Calculated properties

Sb3Te2Se2 in C2/m, monoclinic
functional: optB86b-vdW
density of states within about 0.4 eV of the Fermi level: 0.381 states/eV per atom

GaLa2N3(001) in C2/c, monoclinic, 17.8 Å thick film
functional: r²SCAN+D3(BJ)-ATM+SOC
ionization potential: 4.0 eV

LiSi2As3 in Imm2, orthorhombic
functional: HISS+SOC
calculated band gap: 0.9 eV

AgPt2PdO6 in Cmmm, orthorhombic
functional: MACE-MPA-0 (machine-learned potential)
bulk modulus: 150 GPa

potassium dititanate(010) in C2/m, monoclinic, 5.7 Å thick film
functional: DFT-r2SCAN
surface energy: 0.7 J/m2

InPt2Ti2, slab model of the (100) surface, thickness t ≈ 7 Å (ordered-cell indices)
functional: DFT (LDA)
density of states within about 0.2 eV of the Fermi level: 1.145 states/eV per atom

Mo13Ti3 in Amm2, orthorhombic, Zr at the Ti position (next to 12 Mo and 2 Ti), 1-in-6 replacement
functional: DFT-r2SCAN
lattice constant a: 6.317 Å
lattice constant b: 8.925 Å
lattice constant c: 8.944 Å
mean distance from the doped site to its 14 nearest neighbours: 2.953 Å
change in volume per atom: 0.988 %

Ti3N in R-3c, (10-10) surface, 7.3 Å film
functional: DFT-r2SCAN
work function: 3.2 eV

2H-silver aluminum oxide, B at the Al position, 1-in-8 replacement
functional: DFT-HSE06
calculated widest gap near the Fermi level: 2.617 eV
calculated gap between filled and empty levels: 2.617 eV
measured: undoped AgAlO2 (Pna21): band gap = 2.95 eV (powder)

Al2TaTiC4 in C2/m, monoclinic
functional: DFT-PBEsol
calculated band gap: 0.0 eV

OsBaF6(11-20) in R-3, rhombohedral, 3.7 Å thick film
functional: r²SCAN+D3(BJ)-ATM
largest spin moment on one atom: 1.173 μB

Fe3CoPt4 in P4/mmm, (110) surface, 9.5 Å film
functional: DFT-HSE06
remark: doubtful: the cells may be in different spin or electronic states, so their differences needn't come from the stated change
work function: 4.6 eV

Au4YCa3 in Im-3m, cubic, Mg at the Ca position, 1-in-12 replacement
functional: DFT-HSE06
density of states within about 0.4 eV of the Fermi level: 0.552 states/eV per atom

Zr2Ti3NbN6 in P3m1, neutral Nb-on-Zr antisite (site 2 of 2), 48-atom cell
functional: MS0
remark: doubtful: the cells may differ in a second way, such as a distortion that only some of them made, so their differences needn't come from the stated change
density of states within about 0.4 eV of the Fermi level: 0.378 states/eV per atom

AlGa6BP4Sb4 in Cm, monoclinic
functional: DFT-PBEsol
volume: 23 Å³/atom

GaHg2AgSe4 in I-42m, tetragonal, Bi at the Hg position, 1-in-8 replacement
functional: DFT (LDA)
remark: doubtful: it includes the strain energy of another functional's geometry
substitution energy: 1.1 eV